| compound | symmetry | case | functional | result | experiment |
|---|---|---|---|---|---|
| orthorhombic LiMn2Se2S | #36 | - | r²SCAN | volume per atom 23.2 Å3/atom | - |
| monoclinic Ge3O4F4 | #10 | - | r²SCAN | net magnetization 0.00 Bohr magnetons per atom | - |
| tetragonal RbKCu2F6 | #97 | - | r²SCAN | calculated minimum direct energy gap 1.49 eV | - |
| monoclinic LiHS | #5 | - | HSE | calculated bandgap 5.07 eV | - |
| GdNb3WC5 | R3m | - | r²SCAN | bulk modulus B0 275 GPa | - |
| monoclinic NiFeO(PO4) | #15 | transition: Néel | PBE force theorem | paramagnetic Curie temperature θp (force theorem) -757 K; force-theorem magnon bandwidth 133 meV; spin-wave velocity (magnetic force theorem) 60.0 km/s | - |
| rhombohedral Ba2Zn(BO3)2 | #166 | - | r²SCAN | heat of formation -2.72 eV atom⁻¹ | - |
| monoclinic Na7Fe3O10 | #12 | - | r2SCAN+U | density 3.71 g/cm³ | - |
| CsLi2FeF6 | Immm | - | r2SCAN+U | volume per atom 14.5 Å3/atom | - |
| Li5Ni3O8 | Cm | - | HSE | volume per atom 7.9 Å3/atom | - |
| trigonal La2Co3 | #164 | - | r²SCAN | volume per atom 23.4 Å3/atom | La2Co3 (Cmce): volume = 19.59 Å³/atom (diffraction) |
| VOF | Pmn21 | - | r2SCAN+U | largest atomic magnetic moment 1.54 Bohr magnetons; μ_0M_s 0.71 T; min(E_non-FM) − EFM 19 meV per magnetic atom | - |
| rhombohedral YMo(BO3)2 | #148 | - | r2SCAN+U | density 4.56 g/cm³; ΔE vs. competing phases 18 meV atom⁻¹ | - |
| LaBiCu2Se4 | P3m1 | - | r²SCAN | density 6.55 g/cm³; ΔE vs. competing phases 69 meV atom⁻¹; atomisation energy per atom 3.88 eV atom⁻¹ | - |
| U2OsC2 | I4/mmm | - | r²SCAN | net magnetization 0.00 Bohr magnetons per atom | - |
| monoclinic Eu2O2Br | #12 | - | r2SCAN+rVV10 | density 6.79 g/cm³; atomisation energy per atom 5.46 eV atom⁻¹; total density of states (TDOS) at EF 1.42 per eV per atom | - |